Calculated properties

Compound	Symmetry	Case	Method	Volume per atom [Å3/atom]	measured
Ga3P2As	I-4m2	-	r²SCAN	21.0	-
HfSiC2	P-4m2	+0.75% biaxial strain in the (001) plane	vdW-DF-C09	13.3	-
wurtzite AlN	P63mc	-1.5% uniaxial strain along [11-20]	PBEsol	10.4	unstrained AlN (P63mc): volume = 10.43 Å³/atom (diffraction)
AuCu3-type In3Y	-	-1.5% biaxial strain in the (001) plane	LDA	22.5	unstrained In3Y (Pm-3m): volume = 24.33 Å³/atom (diffraction)
L12 Ag3Mg	Pm-3m	-0.8% biaxial strain in the (001) plane	WC	17.2	unstrained Ag3Mg (Pm-3m): volume = 17.34 Å³/atom (diffraction)
TaRhAl2	P4/mmm	-	r²SCAN	15.1	-
InNb	Pm-3m	-	PBEsol	18.9	-
rock salt RbCl	Fm-3m	-	PBEsol	35.0	volume = 35.60 Å³/atom (diffraction)
CsCl-type CuPd	-	+1.5% biaxial strain in the (110) plane	PBEsol	13.2	unstrained CuPd (Pm-3m): volume = 13.34 Å³/atom (diffraction)
ZrNb2C3	P-3m1	-	PET-MAD-S 1.6 (machine-learned potential)	11.8	-
WGeV	I4mm	-	SevenNet-l3i5 (machine-learned potential)	14.6	-
low quartz (SiO2)	-	+2.4% biaxial strain in the (0001) plane	PET-OMAD-S (machine-learned potential)	13.4	unstrained SiO2 (P3221): volume = 12.55 Å³/atom (diffraction)
bcc Nb	-	-	r²SCAN	18.0	volume = 18.07 Å³/atom (diffraction)
rock-salt ZnO	Fm-3m	-	PET-OMAD-S+D3(BJ) (machine-learned potential)	9.5	ZnO (P63mc): volume = 11.80 Å³/atom (diffraction)
AlB2-type HfB2	P6/mmm	at 7.5 GPa	r²SCAN	9.6	HfB2 (P6/mmm) at ambient pressure: volume = 9.90 Å³/atom (diffraction)
HfNb2CN2	I4/mmm	-	LDA	10.8	-
HfZr2N3	P-3m1	-	MACE-MPA-0 (machine-learned potential)	12.0	-
Al5CuTa2	P4/mmm	-	r²SCAN+D3(BJ)	15.2	-
rock salt ScN	-	-	PET-OMAD-S (machine-learned potential)	11.1	volume = 10.94 Å³/atom (diffraction)
purple plague (Al2Au)	Fm-3m	at 2.5 GPa	PBEsol	17.7	Al2Au (Fm-3m) at ambient pressure: volume = 18.00 Å³/atom (diffraction)
WNbC	P4/nmm	-	PBEsol	12.9	-
Na2O	Fm-3m	-	LDA	13.3	volume = 14.25 Å³/atom (diffraction)
3C-SiC	F-43m	+2.4% uniaxial strain along [110]	PBE	10.6	unstrained SiC (F-43m): volume = 10.35 Å³/atom (diffraction)
halite (NaCl)	-	-0.75% biaxial strain in the (001) plane	r²SCAN	21.7	unstrained NaCl (Fm-3m): volume = 22.43 Å³/atom (298 K, diffraction)